Calculated properties

Within DFT (r2SCAN), orthorhombic ZnPb2S3 (space group Immm) is found to have a volume of 23.1 Å³/atom.
β-molybdenum disilicide (+1.2% biaxial strain in the (10-10) plane) was studied in hybrid DFT (HSE06), where its calculated band gap equals 0.55 eV.
Within hybrid DFT (HSE06), rhombohedral Pb4GeCSn2 (space group R3m) is found to have a density of states within about 0.4 eV of the Fermi level of 0.260 states/eV per atom and a highest zone-centre vibration of the computed cell of 602.6 cm⁻¹.
cubic NbTa3 (space group Fm-3m) was studied in rev-vdW-DF2, where its elastic constant C44 equals 60.43 GPa, its Poisson's ratio (Hill average) equals 0.358, its longitudinal speed of sound in a polycrystal equals 4.302 km/s, its transverse speed of sound in a polycrystal equals 2.025 km/s and its elastic Debye temperature equals 258.9 K. When Nb0.25Ta0.75 (alloy, Im-3m) is measured, the Debye temperature is 260 K.
ScZn2SbO6 (space group R3) (+2.4% uniaxial strain along [0001]) was studied in DFT (LDA), where its volume equals 11.0 Å³/atom.
Within PET-OMat-S (machine-learned potential), rhombohedral HfZnN2 (space group R-3m) is found to have a shear modulus (Hill average) of 60.32 GPa, a Young's modulus (Hill average) of 161.1 GPa, an energy relative to the P3m1 structure of 74.45 meV/atom and a Poisson's ratio (Hill average) of 0.336.
rhombohedral Al4InSbAs4 (space group R3m) (-1% biaxial strain in the (11-20) plane) was studied in DFT (r2SCAN), where its lowest optical phonon at the zone centre (negative if imaginary) equals 39.28 cm⁻¹.
Within DFT (r2SCAN), tetragonal Nb2HfN (space group P4/nmm) (+3% biaxial strain in the (001) plane, other dimensions held) is found to have an energy relative to the unstrained cell of 35.11 meV/atom and a mean in-plane stress, positive in tension of 11.47 GPa.
Within DFT (LDA), Mo2SeTe3 (space group Pm) (-1.5% uniaxial strain along [100]) is found to have a volume of 23.5 Å³/atom.
Within DFT (r2SCAN), rhombohedral Ga3InAs2Sb2 (space group R3m) (+1.5% biaxial strain in the (11-20) plane) is found to have a volume of 27.9 Å³/atom.
Within PBEsol+DMFT, tetragonal GaMnGe (space group P4/nmm) (-1.6% uniaxial strain along [100]) is found to have a largest lasting moment of a d shell in the paramagnet of 2.359 μB and a largest instantaneous moment of a d shell of 2.866 μB.
Within DFT (r2SCAN), orthorhombic PtK2Se2 (space group Immm) is found to have a longest distance from K to its first shell of neighbours of 4.268 Å.
Within DFT (LDA), rhombohedral molybdenum disulfide (+3.6% shear strain between [1-100] and [0001]) (remark: without LO-TO splitting) is found to have a highest zone-center phonon frequency of 470 cm-1. Measurements on unstrained MoS2 (P63/mmc) find a highest zone-centre phonon of 470 cm⁻¹ (300 K, infrared reflectivity).
Within optB86b-vdW, monoclinic SnGeSTe (space group Pm) (-1% biaxial strain in the (100) plane) is found to have an energy relative to the unstrained cell of 1.223 meV/atom and a mean in-plane stress, positive in tension of -0.689 GPa.
Within hybrid DFT (HSE06), monoclinic AlHf2C (space group C2/m) is found to have a density of states within about 0.4 eV of the Fermi level of 0.231 states/eV per atom and a highest zone-centre vibration of the computed cell of 644.3 cm⁻¹.
HfP2 (space group P6/mmm) was studied in DFT (PBEsol), where its density of states within about 0.2 eV of the Fermi level equals 0.654 states/eV per atom and its mean Fermi velocity equals 7.225 10⁵ m/s.
CuAgGa2Br8 (space group C2) (at 6 GPa) was studied in DFT (PBEsol), where its calculated smallest direct gap equals 1.788 eV.
Within DFT (r2SCAN), rhombohedral CaGeTe2 (space group R-3m) is found to have a lattice constant a of 4.374 Å, a lattice constant c of 21.72 Å, a density of 5.094 g/cm³ and a mean distance to the nearest neighbour of 3.073 Å.
tetragonal Mg2AgCa3 (space group P4/mmm) (on the lattice of Ca3AgIn2) was studied in HSEsol, where its calculated band gap equals 0.00 eV.
rhombohedral BaSb2B2O7 (space group R32) was studied in SevenNet-l3i5+D3(BJ) (machine-learned potential), where its volume equals 14.0 Å³/atom.
orthorhombic AuK2Br2Cl2 (space group Cmmm) (-0.5% biaxial strain in the (001) plane) was studied in DFT (r2SCAN), where its lattice constant a equals 9.808 Å, its lattice constant b equals 10.73 Å, its lattice constant c equals 4.177 Å, its density equals 3.822 g/cm³, its mean distance to the nearest neighbour equals 2.702 Å and its shortest distance from K to its first shell of neighbours equals 3.231 Å.
ZnSe (space group R3m) was studied in DFT (PBEsol), where its volume equals 22.4 Å³/atom. Measurements on ZnSe (F-43m) find a volume of 22.55 Å³/atom (diffraction).
Within DFT (PBEsol), WC-type niobium nitride (space group P-6m2) (at 2.5 GPa) (remark: without LO-TO splitting) is found to have a highest zone-center phonon frequency of 557 cm-1.
Within PET-MAD-S 1.6 (machine-learned potential), tetragonal Ga4GeSb2Te (space group I-42m) is found to have a shear modulus (Hill average) of 29.23 GPa, a Young's modulus (Hill average) of 73.41 GPa, an elastic constant C11 of 75.66 GPa, an elastic constant C12 of 36.69 GPa, an elastic constant C13 of 36.87 GPa and an elastic constant C33 of 78.36 GPa.
cubic SnFe2Ti (space group Fm-3m) (on the lattice of TiRu2Sn) was studied in v2-sregTM (remark: doubtful), where its calculated band gap equals 0.00 eV.
cubic magnesium iron hydride (space group Fm-3m) (at 5 GPa) was studied in DFT (r2SCAN), where its calculated band gap equals 2.49 eV.
Within rev-vdW-DF2, L12 AuAg3 (space group Pm-3m) is found to have a formation energy of -0.05 eV/atom.
monoclinic CaN2Cl2 (space group C2/m) was studied in vdW-DF-cx, where its shear modulus (Hill average) equals 5.04 GPa, its Young's modulus (Hill average) equals 12.99 GPa and its Poisson's ratio (Hill average) equals 0.288.
tetragonal aluminum nitride (space group P42/mnm) (+3% uniaxial strain along [110], other dimensions held) was studied in SCAN, where its calculated band gap equals 4.28 eV. In the lab, unstrained AlN (phase not stated) shows a band gap of 6.28 eV (5 K, direct, optical absorption).
monoclinic Zn3Be2Se3TeS (space group Cm) was studied in hybrid DFT (HSE06), where its mean distance from the Be site to its 4 nearest neighbours equals 2.286 Å.
Within Stillinger-Weber (force field), rhombohedral ZnHg3Se4 (space group R3m) (+1% biaxial strain in the (11-20) plane) is found to have a volume of 26.9 Å³/atom.
Ba2GeSiN4 (space group I-4) was studied in r²SCAN+D3(BJ), where its formation energy equals -1.00 eV/atom.